| formula | space group | case | functional | result | measured |
|---|---|---|---|---|---|
| Se | P3_121, No. 152 | - | PBE+D3(BJ) | unit cell dimension a 4.059 Å; cell length c 5.135 Å; volumetric mass density 5.368 g/cm3; average distance from each atom to its closest neighbor 2.445 Å | a = 4.368, c = 4.958 Å (trigonal chain structure, x-ray diffraction), density = 4.82 g/cm³ (298 K) |
| AlB3N3P | P3m1, No. 156 | - | PBE+D3(BJ) | unit cell dimension a 2.569 Å; cell length c 11.55 Å; volumetric mass density 3.332 g/cm3; average distance from each atom to its closest neighbor 1.676 Å; smallest first-neighbour distance of boron 1.561 Å; maximum distance from B to its first-shell neighbors 1.610 Å | - |
| TiGeO4 | P2_1/c, No. 14 | under uniaxial strain of -1.5% in the [100] direction | DFT (PBEsol) | unit cell dimension a 5.304 Å; length of lattice vector b 4.536 Å; cell length c 5.332 Å; volumetric mass density 5.179 g/cm3; average distance from each atom to its closest neighbor 1.896 Å; smallest first-neighbour distance of oxygen 1.875 Å | - |
| HgNi2As2O8 | Fddd, No. 70 | - | PBE+U | unit cell dimension a 6.744 Å; length of lattice vector b 12.72 Å; cell length c 16.20 Å | - |